rev-vdW-DF2 run on VCrAs2Cl2 (space group P-6m2, #187) finished: crystal density = 5.007 g/cm³, average nearest-neighbor distance = 2.425 Å, a-axis lattice constant = 3.064 Å, length of lattice vector c = 26.41 Å, average V-site bond length (6 nearest neighbors) = 2.489 Å
rev-vdW-DF2 run on HfSnCu2O4 (space group Cm, #8) finished: mean atomic volume = 14 A^3/atom
Tersoff (force field) run on GeSi3 (space group P-4m2, #115), (100) in-plane biaxial strain of +3.6% finished: mean atomic volume = 22 A^3/atom
AM05 run on LiAu3 (space group I4/mmm) finished: mean atomic volume = 16 A^3/atom [lab value: LiAu3 (Pm-3m): volume 15.68 Å³/atom (diffraction)]
GLLB-SC run on β-Al2Ca3N4 finished: hole effective mass (harmonic mean over directions) = 0.916 mₑ
PET-OMat-S (machine-learned potential) run on Ti2LaKO6 (space group I-42m, #121), (001) in-plane biaxial strain of +1.6% finished: mean atomic volume = 12 A^3/atom
PBEsol run on CoNiO2 (space group R-3m) finished: mean atomic volume = 9 A^3/atom
rVV10 run on PbSb2Te4, sheet finished: ionization potential = 5.3 eV